vdW-DF-cx gives AlB2-type TaB2 [P6/mmm] a volume of 9.1 Å³ per atom. In experiments on TaB2 (P6/mmm), the volume is 8.90 Å³/atom (diffraction).
HSE06 hybrid DFT gives zinc-blende MgSe ((111) biaxial strain, ε = +0.75%) a volume of 26.5 Å³ per atom.
PBEsol+D3(BJ) predicts that Rb3K3Hg3Te2Se [Imm2] has a volume of 31.3 Å³ per atom.
mBEEF predicts that LiPbSb [P4/nmm, #129] has a volume of 24.8 Å³ per atom.
vdW-DF3-opt1 predicts that LaScS2 [R3m, #160] has a volume of 21.0 Å³ per atom.
r²SCAN-L predicts that Cu2NiIn [P4/mmm, #123] has a volume of 13.7 Å³ per atom.
HSE03 predicts that L12 TiAl3 [Pm-3m, #221] ((001) biaxial strain, ε = +0.5%) has a volume of 15.6 Å³ per atom.
r2SCAN meta-GGA gives LaTlOSe2 [Aem2, #39] a volume of 23.8 Å³ per atom.
PET-OMat-S (machine-learned potential) predicts that LaGe2TaO8 [I-4m2, #119] has a volume of 13.0 Å³ per atom.
WC predicts that Sr2InO4 [I4/mmm] has a volume of 15.4 Å³ per atom.
SOGGA11 predicts that TiCuGa2 [C2/m, #12] has a volume of 15.4 Å³ per atom.
DFT (PBEsol) gives AuCuAl2Se4 [I-4, #82] a volume of 22.5 Å³ per atom.